Computed values

crystal, symmetry, case, lab value, theory, remark, result
C11H8BrN3O, P-1, at 4 GPa, "C11H8BrN3O (P-1) at ambient pressure: volume 10.93 Å³/atom (173 K, diffraction)", r2SCAN+D3(BJ), -, volume 8.8 Å³/atom
MnFeGe, P63/mmc, -, -, LDA, -, calculated band gap 0.00 eV
GeClF3, "Cmc21, no. 36", at p = 3 GPa, -, MACE-MPA-0+D3(BJ) (machine-learned potential), -, volume 16.8 Å³/atom
Mg2ZnBN3, "I4/mmm, no. 139", -, -, r²SCAN, -, calculated smallest direct gap 0.334 eV
C14H4Br10, P-1, at 2 GPa, "C14H4Br10 (P-1) at ambient pressure: volume 17.65 Å³/atom (273 K, diffraction)", rVV10, -, volume 15.7 Å³/atom
Au4Sn3Sb, "I4/mmm, no. 139", -, -, PET-OMat-S (machine-learned potential), without LO-TO splitting, highest zone-center phonon 112 cm-1
Co4In3Sn2Sb, "P3m1, no. 156", -, -, GGA-PBEsol, -, density of states within about 0.2 eV of the Fermi level 0.839 states/eV per atom
LiCd2InSe4, "I-42m, no. 121", -, -, GGA-PBEsol, -, volume 27.1 Å³/atom
C12H16Cl2AuN4O2, "P-1, no. 2", at p = 8 GPa, -, HSE06+D3(BJ), "doubtful: the average over energy may be far from the value at the Fermi level itself, and can even change the other way", density of states within about 0.4 eV of the Fermi level 0.058 states/eV per atom
HgGaBr4, "P-1, no. 2", -, -, PET-OMAD-S+D3(BJ) (machine-learned potential), -, shear modulus (Hill average) 7.90 GPa; Young's modulus (Hill average) 20.17 GPa; Poisson's ratio (Hill average) 0.277
Co2Cu4AgPt, "Pmm2, no. 25", -, -, MACE-MPA-0 (machine-learned potential), -, shear modulus (Hill average) 51.48 GPa; Young's modulus (Hill average) 137.4 GPa; Poisson's ratio (Hill average) 0.335; longitudinal speed of sound in a polycrystal 4.404 km/s; transverse speed of sound in a polycrystal 2.195 km/s; elastic Debye temperature 310.9 K
Rb2Li2HfTe4, "C2/m, no. 12", -, -, r²SCAN, -, formation energy -1.20 eV/atom
Li2InGaSe2Te2, P1, -, -, revPBE0, -, calculated smallest direct gap 1.910 eV
body-centered cubic elemental tin, -, at p = 4.5 GPa, -, vdW-DF2, -, density of states within about 0.2 eV of the Fermi level 0.645 states/eV per atom; mean Fermi velocity 12.93 10⁵ m/s
Ti8Ir, "I4/mmm, no. 139", at p = 12 GPa, -, SOGGA11, -, density of states within about 0.2 eV of the Fermi level 1.741 states/eV per atom
C8H7SbO2, P21, -, -, rVV10, doubtful, hole mass (harmonic mean over directions) 4.974 m_e
Nb4W5, P-3m1, -, -, PET-OMAD-S (machine-learned potential), -, lowest optical phonon at the zone centre (negative if imaginary) 95.93 cm⁻¹
C2H8MgN2O4S2, "P21/c, no. 14", at p = 8 GPa, C2H8MgN2O4S2 (P21/c) at ambient pressure: volume 12.83 Å³/atom (diffraction), rVV10, -, volume 9.2 Å³/atom
La2MnAlSe6, "Fm-3m, no. 225", -, -, GGA-PBEsol, -, density of states within about 0.2 eV of the Fermi level 0.254 states/eV per atom; spin polarisation near the Fermi level 30.72 %; largest spin moment on one atom 3.288 μB
Zr3Ti2VNi2, "C2, no. 5", -, -, PET-OMat-S (machine-learned potential), -, bulk modulus 113 GPa
ordered inverse spinel dizinc titanate, -, under biaxial strain of +1.5% in the (001) plane, "unstrained Zn2TiO4 (P4322): a = 5.993, c = 8.427 Å (diffraction); unstrained Zn2TiO4 (spinel, Fd-3m): density 5.33 g/cm³ (X-ray density)", HSE, -, lattice constant a 6.104 Å; lattice constant c 8.258 Å; density 5.237 g/cm³; mean distance to the nearest neighbour 1.959 Å; shortest distance from Zn to its first shell of neighbours 1.996 Å; longest distance from Zn to its first shell of neighbours 2.189 Å
ZnB2GeO6, "R-3, no. 148", -, -, r²SCAN, -, density 4.843 g/cm³; mean distance to the nearest neighbour 1.505 Å; lattice constant a 4.594 Å; lattice constant c 14.39 Å; mean distance from the Zn site to its 6 nearest neighbours 2.127 Å
C7H3ClN2O2, "P-1, no. 2", at p = 3 GPa, -, rVV10, doubtful, electron effective mass 6.88 m_e
C5Br8F4N2O, "C2/c, no. 15", -, -, r2SCAN+rVV10, doubtful: two programs disagree under rVV10, electron effective mass 1.59 m_e